DFT results

| formula | symmetry | case | functional | remark | calculated Eg^dir [eV] | expt. |
|---|---|---|---|---|---|---|
| Mo2Se3Te | P3m1 | biaxial ε∥ = +1%, (0001) plane | GW (G0W0@PBE) | - | 1.374 | Mo2Se3Te (alloy, P63/mmc): optical gap = 1.42 eV (1 layer, photoluminescence peak) |
| LaLuTaNbO8 | P2 | biaxial ε∥ = +1%, (010) plane | PBE0@PBE | - | 6.456 | - |
| CdMg2ZnTe4 | P-42m | [100] axis strained uniaxially by +2% | DFT (r2SCAN) | - | 2.070 | - |
| B1 cesium iodide | - | biaxial ε∥ = -3%, (001) plane | DFT (r2SCAN) | - | 4.551 | unstrained CsI (Pm-3m): band gap = 6.2 eV |
| AlBN2 | P-62m | P = 2 GPa | HSE06@PBE | - | 3.744 | - |
| Ga3AlN4 | Pm | -2.25% biaxial strain in the (001) plane | GW (G0W0@PBE) | - | 3.887 | Ga3AlN4 (alloy, P63mc): band gap = 3.95 eV (film, 106 nm, 300 K, spectroscopic ellipsometry) |
| rock-salt SrS | Fm-3m | +2% uniaxial strain along [001] | LAK | - | 3.610 | unstrained SrS (NaCl type, Fm-3m): smallest direct gap = 4.83 eV (single crystal, 2 K, direct gap at X point) |
| lithium bismuthate | R-3c | lattice parameters set to LiNbO3 values | HSE03 | - | 2.307 | unstrained LiBiO3 (Pccn): band gap = 1.63 eV |
| rutile (titanium dioxide) | - | [100] axis strained uniaxially by +2% | hybrid DFT (HSE06) | - | 3.430 | unstrained TiO2 (rutile, P42/mnm): smallest direct gap = 3.2 eV |
| LiInCl4 | R-3m | - | HSE06@PBE | - | 3.755 | - |
| BST50 | I4mm | biaxial ε∥ = -1.2%, (001) plane | DFT (PBE) | - | 1.823 | BaSrTi2O6 (alloy, Pm-3m): smallest direct gap = 3.96 eV (film, optical transmittance) |
| CdZnTe2 | P3m1 | - | DFT (PBE) | - | 0.621 | - |
| ScGe2SbTe5 | P3m1 | - | hybrid DFT (HSE06) | - | 0.646 | - |
| In2Ga2SSe3 | P3m1 | - | HSE06@PBE | - | 1.326 | - |
| Cd5HgS3Te3 | P3m1 | biaxial ε∥ = +2%, (11-20) plane | hybrid DFT (HSE06) | doubtful: the step to a band edge, which was taken from another method's bands, may not hold here | 0.242 | - |
| WMo3S3Te5 | Cm | +2.4% shear deformation between [010] and [001] | r²SCAN+rVV10 | - | 0.842 | - |
| ScNbO4 | P-4m2 | - | rSCAN | - | 2.559 | ScNbO4 (monoclinic wolframite-type, P2/c): band gap = 4.8 eV (powder, UV-vis diffuse reflectance) |
| Sn2Ge2P2IBr | - | two-dimensional (2D) nanosheet | PW91 | - | 1.072 | - |
| Tl2In2IClBr2 | P4mm | - | PBE0 | - | 2.816 | - |
| thallium lead iodide | Pm-3m | - | hybrid DFT (HSE06) | - | 2.003 | TlPbI3 (Cmcm): band gap = 2.23 eV (powder, 295 K, diffuse reflectance) |
| GeSi3O8 | Cmmm | - | hybrid DFT (HSE06) | - | 5.995 | - |
| Ga3P2As | P3m1 | biaxial ε∥ = -0.8%, (0001) plane | LDA+SOC | - | 1.080 | - |
| W3MoS8 | P-6m2 | +1% uniaxial strain along [1-100], other dimensions held | GFN1-xTB (tight binding) | - | 1.008 | Mo0.25W0.75S2 (alloy, P63/mmc): optical gap = 1.9 eV (1 layer, reflectance contrast at room temperature) |
| In2AlGaO6 | R3 | - | WC | - | 2.126 | - |